Simulation summary

AlB2N2P in P3m1 by PBE0 -> calculated bandgap 1.55 eV
InGaAlSb₃ in Cm by PBE0@PBE -> calculated bandgap 1.59 eV
Zr2SnSiO8 in Pmmm by HSE06 -> calculated bandgap 3.34 eV
Ir₄ZnAlB₄ in C2/m by vdW-DF2 -> calculated bandgap 0.00 eV
MoReSn₂S₈ in P3m1, uniaxially strained by +2.4% along [112̄0] by PBE+D3(BJ) -> calculated bandgap 0.00 eV
WTi₃O₈ in C2/m by HSE06 -> calculated bandgap 0.00 eV
cubic Ag2O in Pn-3m by LAK -> calculated bandgap 0.36 eV [measured: optical gap 1.34 eV (roughly, from a Tauc plot that assumes an indirect gap, at an unstated temperature, by diffuse reflectance, on a powder)]
PdAl₂Si₂ in P3̄m1, in the PdAl₂Ge₂ lattice by LDA -> calculated bandgap 0.00 eV